Formula  Space group  Case  experimental value  Method  Remark  Result
SiO₂ (010) surface  Pna2₁  14.1 Å film  bulk SiO2 (P42/mnm): optical gap 8.75 eV (single crystal, 290 K, optical absorption threshold)  GGA-PBE  -  calculated smallest direct gap 3.862 eV
Cu3SbSe4  I-42m  neutral Cu-on-Sb antisite, 32-atom cell, from the pure elements  -  LDA  doubtful: it includes the strain energy of another functional's geometry  formation energy 0.6 eV
ZrO₂  P4₂/nmc  -  band gap 5.8 eV (tetragonal)  LDA  -  calculated band gap 3.9 eV
L11 PtAg  -  -  -  GGA-PBEsol  -  lattice constant a 2.776 Å; lattice constant c 14.03 Å; density 16.12 g/cm³; mean distance to the nearest neighbour 2.776 Å; shortest distance between two atoms 2.776 Å
NiCu5  C2/m  -  -  SevenNet-0 (machine-learned potential)  -  formation energy 0.0 eV/atom
LiNiO₂ (001) surface  I4₁/amd  8.3 Å film  -  PET-OMAD-S (machine-learned potential)  -  surface energy 1.4 J/m2
W₂MoSi₆  C2/m  aluminum dopant on a silicon site (next to 3 Mo, 5 Si and 2 W), 1 in 18  -  GGA-PBE  -  substitution energy 0.1 eV
Sc₄InAlBN₇  Cm  -  -  LDA  doubtful: it includes the strain energy of another functional's geometry  formation energy -1.4 eV/atom
ScInO₃  R3̄  -  -  GGA-PBE  -  hole mass (harmonic mean over directions) 1.894 m_e
In₂AlGaO₆  Cm  -  -  PBE+D3(BJ)  doubtful  hole mass (harmonic mean over directions) 3.880 m_e
quartz-type GeO₂  -  aluminum dopant on a germanium site, 16.7% Al  undoped GeO2 (hexagonal, quartz type, P3121): band gap 6.6 eV  r2SCAN0  -  calculated widest gap near the Fermi level 4.139 eV; calculated gap between filled and empty levels 1.763 eV; net spin moment of the cell 1 μB; largest spin moment on one atom 0.397 μB
GeBrI  P3m1  neutral I-on-Ge antisite, 27-atom cell  -  LDA  -  calculated widest gap near the Fermi level 0.877 eV; calculated gap between filled and empty levels 0.000 eV
cubic K₂SiF₆ (110) surface  Fm3̄m  5.8 Å film  -  SevenNet-0 (machine-learned potential)  -  surface energy 0.2 J/m2
β-TaNO  P21/c  -  band gap 2.37 eV (powder, optical)  vdW-DF-C09  -  calculated band gap 1.8 eV
PbSiGe₂  Pmm2  gallium dopant on a lead site, 1 in 8  -  GGA-PBE  -  lattice constant a 4.163 Å; lattice constant b 4.217 Å; lattice constant c 6.058 Å; mean distance from the doped site to its 4 nearest neighbours 2.472 Å; change in volume per atom -2.189 %
TaAsBr  R3m  atomically thin sheet, 2 layers  -  PBE+D3(BJ)  -  density of states within about 0.2 eV of the Fermi level 0.999 states/eV per atom